DFT-r2SCAN gives the Sn_As defect (site 3 of 6) in In2GaAs3 [No. 6] (substitution level 1/12) a substitution energy of 1.68 eV.

rVV10 predicts that the Al_V^{0} defect (next to 6 Al, 4 Cr and 4 V) in V3Cr2Al2 [No. 166] (relative to the pure elements, supercell of 28 atoms) (remark: doubtful: it includes the strain energy of another functional's geometry) has a formation enthalpy of -0.11 eV.

DFT (LDA) predicts that a neutral O vacancy (4-fold site) in CaH2O2 [P21/c] (40-atom cell, from the pure elements) (remark: doubtful: it includes the strain energy of another functional's geometry) has a formation enthalpy of 4.57 eV.

DFT (LDA) predicts that Ti5In4(110) surface [No. 139] (thickness t = 7.1 Å) (remark: doubtful: it includes the strain energy of another functional's geometry) has a γ_surf of 1.96 J m-2.

DFT (LDA) gives LaYBiTe(11-20) surface [No. 160] (thickness t = 6.7 Å) a D(E) averaged from about 0.2 eV below to about 0.2 eV above EF of 0.520 states/eV per atom.

r2SCAN+SOC gives BaSr2Zn4 [No. 71] (remark: doubtful: it includes the strain energy of another functional's geometry) a formation energy of -0.19 eV per atom.

r2SCAN+D3(BJ) predicts that the Na_Hf defect in hafnium triselenide (HfSe3) [No. 11] (doped with 25% sodium) has a unit-cell edge length a of 5.469 angstrom, a unit-cell parameter b of 3.703 angstrom, a c lattice constant of 9.841 angstrom, a mean dopant-site bond length (CN = 8) of 2.993 angstrom and a ΔV_atom/V_atom of 4.921 %.

HSE06+D3 predicts that a sheet of zirconium diselenide (ZrSe2) [No. 166] (2-layer slab) has a valence band maximum below the vacuum level of 6.16 eV. Measurements on ZrSe2 (P-3m1) find an ionisation energy of 6.12 eV (single crystal, (001) face, photoemission).